compound	symmetry	functional	remark	result	lab value
orthorhombic Au2 Ba1 La1	Pmn2₁, #31	r2SCAN	-	bulk modulus 48 GPa	-
tetragonal Co1 Pd7	I4/mmm, #139	r2SCAN	-	density 11.4 g/cm³	-
monoclinic B4 Ca3 Mn3 O15 Y1	Pm, #6	r²SCAN+U shifted to the HSE06 gap	-	refractive index at 589 nm (nearly perpendicular to the bc plane) 1.88; refractive index at 589 nm (at 5° from c) 1.88; refractive index at 589 nm (along b) 1.93	-
monoclinic Ac2 Hg1 O8 Os1	C2/m, #12	r2SCAN	-	electrons per atom (filled shells, Hg 5d) 9.6; band centre from the valence band top (filled shells, Hg 5d) -5.50 eV; electrons per atom (filled shells, Ac 6d) 1.0; band centre from the valence band top (filled shells, Ac 6d) -2.67 eV; electrons per atom (filled shells, Ac 5f) 0.4; band centre from the valence band top (filled shells, Ac 5f) -2.11 eV	-
tetragonal In4 La5 Sn1	P4/mmm, #123	r2SCAN	-	plasma frequency 2.93 eV; rms Fermi velocity 3.81 ×10⁵ m/s; resistivity times mean free path 30.0 ×10⁻¹⁶ Ω m²; lowest plasma frequency 2.86 eV; highest plasma frequency 2.97 eV; resistivity times mean free path along best axis 26.7 ×10⁻¹⁶ Ω m²	-
RbBe2PH2	Cmcm	r²SCAN shifted to the HSE06 gap	-	refractive index at 589 nm (along a) 2.06; refractive index at 589 nm (along b) 2.16; refractive index at 589 nm (along c) 2.17	-
tetragonal Nb2 Pd1 Ru1	P4/mmm, #123	r2SCAN	-	states at the Fermi level 0.66 per eV per atom	-
monoclinic Ac4 Ag1 O7	C2/m, #12	r2SCAN	-	volume 17.3 Å³/atom	-
Mg11Rh4In9	Cmmm	r2SCAN	-	field gradient Vzz (Rh) 1.36 ×10²¹ V/m²; field gradient's asymmetry (Rh) 0.14	-
HfNbFeSi2	C2/m	r2SCAN	metallic, and in good metals electrons carry most of the heat	bulk over shear modulus 1.61; longitudinal sound speed 6.08 km/s; transverse sound speed 3.54 km/s; mean sound speed 3.93 km/s; Debye temperature 475 K; minimum lattice thermal conductivity 1.2 W/(m K)	-
hexagonal Ga1 Rh1 Th1	P6̄2m, #189	r2SCAN	-	electrons per atom (filled shells, Th 6d) 2.7; band centre from the Fermi level (filled shells, Th 6d) -2.64 eV; electrons per atom (filled shells, Th 5f) 0.6; band centre from the Fermi level (filled shells, Th 5f) -1.87 eV; electrons per atom (filled shells, Rh 4d) 8.2; band centre from the Fermi level (filled shells, Rh 4d) -2.80 eV	-
monoclinic In1 Mg6 Zn5	P2/m, #10	r2SCAN	-	states at the Fermi level 0.32 per eV per atom	-
trigonal Cl6 K1 Na1 Th1	P3̄1c, #163	r²SCAN+rVV10	-	field gradient Vzz (K) 0.23 ×10²¹ V/m²; field gradient's asymmetry (K) 0.00; quadrupole coupling size (K) 0.337 MHz; highest NQR line (K) 0.168 MHz; field gradient Vzz (Na) 0.061 ×10²¹ V/m²; field gradient's asymmetry (Na) 0.00	-
rhombohedral Ca3 Se8 Y5	R3̄m, #166	r2SCAN	-	colour CIELAB (L*) 49; colour CIELAB (a*) 37; colour CIELAB (b*) 31; colour CIELAB (C*) 48	-
orthorhombic Bi2 Ni3	Ibam, #72	r2SCAN	-	volume 19.6 Å³/atom	-
AcCoIrO6	P312	r²SCAN+U	-	bulk over shear modulus 2.90; longitudinal sound speed 5.21 km/s; transverse sound speed 2.53 km/s; mean sound speed 2.84 km/s; Debye temperature 357 K; minimum lattice thermal conductivity 1.0 W/(m K)	-
orthorhombic Au1 F2	Cmce, #64	r²SCAN+rVV10	-	hole density of states mass 2.3 m_e; effective density of valence states at 300 K 8.5e+19 per cm³; distance to the next valence band of its spin 1.09 eV	-
monoclinic Mg4 Pd1 Pt1	C2/m, #12	r2SCAN	-	reflectance (450 nm) 56 %; reflectance (550 nm) 60 %; reflectance (633 nm) 67 %; reflectance (650 nm) 69 %	-
tetragonal Mg1 Sc9 Zr2	P4/mmm, #123	r2SCAN	-	nearest neighbours (Sc–Sc) 3.19 Å; nearest neighbours (Sc–Zr) 3.21 Å; nearest neighbours (Sc–Mg) 3.28 Å	-
Cs3VO3Se	P21/m	r²SCAN+rVV10 shifted to the HSE06 gap	-	refractive index at 589 nm (along b) 1.93; refractive index at 589 nm (at 50° from c) 1.93; refractive index at 589 nm (at 40° from a) 2.04	-
C40 TaSi₂	-	r2SCAN	-	plasma frequency 3.65 eV; rms Fermi velocity 4.91 ×10⁵ m/s; resistivity times mean free path 19.7 ×10⁻¹⁶ Ω m²; lowest plasma frequency 3.34 eV; highest plasma frequency 4.20 eV; resistivity times mean free path along best axis 19.5 ×10⁻¹⁶ Ω m²	plasma energy = 3.45 eV (optical)
orthorhombic Bi1 Cu1 O1 S1	C222₁, #20	HSE06	-	calculated band gap 1.85 eV	Bi1 Cu1 O1 S1 (tetragonal ZrCuSiAs type, P4/nmm): band gap = 1.1 eV (powder, 300 K, UV-Vis diffuse reflectance)
monoclinic Au2 Ba8 Cu1	C2/m, #12	r2SCAN	-	log moment slope with log volume -0.31; hydrostatic bulk modulus 13.2 GPa	-
monoclinic Br8 Eu1 Ga2	C2/m, #12	r²SCAN+rVV10	-	mean electron effective mass 0.45 m_e	-
triclinic Bi2 Cu1 S3	P1̄, #2	r²SCAN+rVV10	-	electrons per atom (filled shells, Bi 6s) 1.9; band centre from the valence band top (filled shells, Bi 6s) -10.85 eV; electrons per atom (filled shells, Bi 6p) 2.4; electrons per atom (filled shells, Cu 3d) 9.7; band centre from the valence band top (filled shells, Cu 3d) -2.53 eV; electrons per atom (filled shells, S 3p) 4.7	-
orthorhombic Cu1 F1 S2	C222₁, #20	r²SCAN+rVV10	-	mean interband ε2 from 800 to 2500 nm 17	-
YAu3Al2	Cmmm	r2SCAN	-	permittivity at 633 nm (ε1) -2.2; permittivity at 633 nm (ε2) 14	-
monoclinic Ca4 Se5 Sn1	C2/m, #12	HSE06	-	calculated band gap 2.50 eV	Sn0.2Ca0.8Se (alloy, Fm-3m): band gap = 2.0 eV (film)
trigonal Ru3 Sc1 Sn2	P3̄m1, #164	r2SCAN	metallic, and in good metals electrons carry most of the heat	bulk over shear modulus 1.85; longitudinal sound speed 5.72 km/s; transverse sound speed 3.20 km/s; mean sound speed 3.57 km/s; Debye temperature 419 K; minimum lattice thermal conductivity 1.1 W/(m K)	-
Cr(NH3)4ICl2	C2/m	r²SCAN+U+rVV10	-	electron density of states mass 9.6 m_e; effective density of conduction states at 300 K 7.5e+20 per cm³; distance to the next conduction band of its spin 0.52 eV; hole mass 16 m_e; hole density of states mass 11 m_e; effective density of valence states at 300 K 8.8e+20 per cm³	-
tetragonal Pd2 Ti1	I4/mmm, #139	r2SCAN	-	mean Bader charge (Ti) 1.55 e; mean Bader charge (Pd) -0.77 e	-
rhombohedral KIO₃	-	r2SCAN	-	bulk over shear modulus 1.78; longitudinal sound speed 3.41 km/s; transverse sound speed 1.93 km/s; mean sound speed 2.15 km/s; Debye temperature 245 K; minimum lattice thermal conductivity 0.59 W/(m K)	-